B2 AlCo by DFT-PBEsol → energy of formation -0.62 eV/atom; vs experiment: formation enthalpy = -110 kJ/mol (thermochemical measurement)